According to r2SCAN+U, Ag2O3 in Fdd2 has an atomic volume of 13 Å^3/atom. In experiments on it, the volume is 12.36 Å³/atom (diffraction).

According to DFT (r2SCAN), intermetallic Ni₃ZnAl₂ in P4/mmm, #123 has an atomic volume of 12 Å^3/atom.

According to r2SCAN+rVV10, Ir₃Rh₂AgSb₄Te₂Se₆ in P-1, #2 has an atomic volume of 21 Å^3/atom.

According to DFT (r2SCAN), intermetallic NiZn₂Ga in P6₃/mmc, #194 has an atomic volume of 14 Å^3/atom.

According to r2SCANh, Ta₇ZrHgAg₇O₂₄ in R3, #146 has an atomic volume of 12 Å^3/atom.

According to DFT (r2SCAN), intermetallic TaNb₂In in P4₂/mmc, #131 has an atomic volume of 19 Å^3/atom.

According to rev-vdW-DF2, ZnBaOTe in R3m, #160 has an atomic volume of 26 Å^3/atom.

At the DFT (r2SCAN) level, Y3PS3 in R3c shows an atomic volume of 21 Å^3/atom.

According to DFT (r2SCAN), TiO₂ (titanium oxide) in Pbcn, #60 has an atomic volume of 10 Å^3/atom. Experimentally, TiO2 (P42/mnm) has a volume of 10.40 Å³/atom (diffraction).

At the DFT (r2SCAN) level, intermetallic TiPt₆Sn in I4/mmm, #139 shows an atomic volume of 16 Å^3/atom.

According to r2SCAN+rVV10, CsSr₁₀SnSb₉ (cesium strontium tin antimonide) in Iba2, #45 has an atomic volume of 35 Å^3/atom.

According to r2SCAN+rVV10, Na₂ScIn₃Te₆ (sodium scandium indium telluride) in P-3m1, #164 has an atomic volume of 29 Å^3/atom.

At the r2SCANh level, SrBe₄TcO₇ (strontium beryllium technetium oxide) in P6₃mc, #186 shows an atomic volume of 9 Å^3/atom.

At the r2SCAN+U level, Rb6Ni5O9(O2) in P-1 shows an atomic volume of 20 Å^3/atom.

According to DFT (PBEsol), Ba₅Pd₄S₂ (barium palladium sulfide) in Immm, #71 has an atomic volume of 29 Å^3/atom.

At the r2SCAN+U level, AlTiB₂O₆ in R-3, #148 shows an atomic volume of 9 Å^3/atom.

At the DFT (r2SCAN) level, PrZn₃P₃ (praseodymium zinc phosphide) in P6₃/mmc, #194 shows an atomic volume of 20 Å^3/atom. Experiment gives it a volume of 20.11 Å³/atom (diffraction).

At the DFT (r2SCAN) level, Mn₂OsN (manganese osmium nitride) in P-6m2, #187 shows an atomic volume of 11 Å^3/atom.

At the DFT (r2SCAN) level, PbCdTe2 in I-42d shows an atomic volume of 41 Å^3/atom.

At the DFT (r2SCAN) level, γ-BiB₃O₆ shows an atomic volume of 9 Å^3/atom. As measured, BiB3O6 (C2) has a volume of 11.13 Å³/atom (diffraction).

According to DFT (r2SCAN), intermetallic CsRbBi₂ in P2₁2₁2₁, #19 has an atomic volume of 49 Å^3/atom.

At the DFT (r2SCAN) level, layered perovskite Sr2RuO4 in I4/mmm shows an atomic volume of 14 Å^3/atom. Experiment gives Sr2RuO4 (I4/mmm) a volume of 13.60 Å³/atom (diffraction).

According to DFT (r2SCAN), TlPb2InSe4 in C2/m has an atomic volume of 29 Å^3/atom.

According to DFT (r2SCAN), K₃TaNb₂O₁₂B₂ in Cm, #8 has an atomic volume of 13 Å^3/atom.